{"compound": "HfTaSe4", "system": "two-dimensional structure, uniaxially strained in-plane by -2%, normal to a shortest lattice vector", "method": "PBE", "lattice constant a [Å]": 3.632, "lattice constant b [Å]": 6.165, "mean distance to the nearest neighbour [Å]": 2.622, "height between the outermost atoms [Å]": 3.282, "shortest distance from Ta to its first shell of neighbours [Å]": 2.607, "longest distance from Ta to its first shell of neighbours [Å]": 2.628}
{"compound": "NiAl2", "space_group": "P-3m1", "system": "biaxially strained by +1.5% in the (0001) plane", "method": "r2SCAN", "remark": "doubtful", "mean Fermi velocity [10⁵ m/s]": 6.098}
{"compound": "LiAgCl2", "space_group": "R-3m", "method": "LDA", "remark": "without LO-TO splitting", "top optical phonon [cm⁻¹]": 305}
{"compound": "Zr2N2S", "space_group": "P-3m1", "system": "biaxially strained by -1.2% in the (11-20) plane", "method": "PBEsol", "volume [Å³ per atom]": 14.1, "experiment": "unstrained Zr2N2S (P-3m1): volume = 14.43 Å³/atom (diffraction)"}